Computed values

Ta4YSe4S4 (F-43m, No. 216) by DFT (PBE) → density 6.91 g/cm³, energy above competing phases 150 meV/atom, cohesive energy 5.58 eV/atom, states at Fermi level 0.82 per eV per atom
CeMn2Ge2N (P4/mmm) by DFT (r2SCAN) → net moment 1.26 μB/atom
Cu2LiK3As2 (C2/m, No. 12) by hybrid DFT (HSE06) → calculated band gap 1.83 eV
Rb4Au2O (I4/mmm) by DFT (r2SCAN) → net moment 0.00 μB/atom
SnIn2MgSb4 (I-42m, No. 121) by DFT (r2SCAN) → net moment 0.00 μB/atom
PdScAs (P-62m, No. 189), compare: structure by RPBE against the same structure → energy in RPBE above the lower structure in its try's report 7 meV per atom
Os2Sr3O9 (R-3m, No. 166) by DFT (r2SCAN) → volume 12.6 Å³/atom
CdCu2I4 (I-42m, No. 121) by r²SCAN+rVV10 → volume 32.0 Å³/atom
ZnBaSi (P63/mmc, No. 194) by DFT (r2SCAN) → volume 26.8 Å³/atom; vs lab value: volume 26.90 Å³/atom (diffraction)
V2CrAlO6 (R3, No. 146), double counting: following, kelvin: 600 by PBEsol+DMFT at 600 K, paramagnetic → gap of the paramagnet by DMFT 0.8 eV, paramagnet's largest lasting local moment along one axis by DMFT 2.9 μB, largest instantaneous local moment along one axis by DMFT 3.05 μB
ScMgRuCu (F-43m) by DFT (r2SCAN) → bulk modulus 114 GPa
GaSO4F (C2/m, No. 12) by r²SCAN+rVV10 → energy of formation -1.86 eV/atom
HfAl2Sr2BaO8 (P-3, No. 147) by hybrid DFT (HSE06) → net moment 0.00 μB/atom
WBO4 (I41/amd, No. 141) by DFT (r2SCAN) → density 8.09 g/cm³, energy above competing phases 104 meV/atom, cohesive energy 6.52 eV/atom
Hf3Ca2O8 (C2/m, No. 12) by DFT (r2SCAN) → energy of formation -3.63 eV/atom
CrMgKF6 (R3m, No. 160) by r²SCAN+U → density 3.18 g/cm³
Mn2La3I (P-62m, No. 189) by DFT (PBE) → energy of formation 0.17 eV/atom
BiLu3O3 (Imm2, No. 44) by DFT (r2SCAN) → net moment 0.00 μB/atom
PtTe (R-3m, No. 166) by rev-vdW-DF2 → energy of formation -0.32 eV/atom
Pd2VLi (I4/mmm, No. 139) by DFT (r2SCAN) → volume 14.2 Å³/atom
Mn4MgO8 (Cm, No. 8) by r²SCAN+U → energy of formation -2.12 eV/atom
MnCs3Br5 (I4/mcm, No. 140) by r²SCAN+U+rVV10 (remark: the magnetic order is undecided) → largest atomic moment 4.40 μB, magnetisation 0.17 T, lead of parallel spins over the best other order 0.0 meV per magnetic atom
NiCdF4 (P2/c, No. 13) by r²SCAN+U → largest atomic moment 1.75 μB, magnetisation 0.00 T, lead of parallel spins over the best other order -4 meV per magnetic atom
AlAuHf (P-6m2, No. 187) by DFT (r2SCAN) → bulk modulus 141 GPa
InSe (indium monoselenide) (P21/c, No. 14) by vdW-DF3-opt2 → density 6.08 g/cm³, energy above competing phases 71 meV/atom; vs lab value: InSe (rhombohedral, R3m): density 5.53 g/cm³
Li2CO3 (lithium carbonate) (Cc, No. 9) by r²SCAN0 → calculated band gap 8.72 eV; vs lab value: Li2CO3 (C2/c): optical gap 7.5 eV (roughly, between 7.1 and 7.6 eV by the onset's assumed shape, at 295 K, by reflection electron energy loss spectroscopy)
Cu3TiSe3I (R3m) by DFT (PBE) → net moment 0.00 μB/atom
SnHgK2Te4 (I-42m, No. 121) by DD-RSH-CAM with spin-orbit coupling → calculated band gap 1.16 eV
Mg5N2TeCl2 (I4/mmm) by r²SCAN+rVV10 → energy of formation -1.27 eV/atom
ordered Hf0.5Ti0.5O2 (P21, No. 4) by DFT (r2SCAN) → volume 10.2 Å³/atom
SnIF (Pnma) by r²SCAN+rVV10 → volume 27.0 Å³/atom
Ta2Os2K3O13 (I4/mmm, No. 139) by DFT (r2SCAN) → net moment 0.00 μB/atom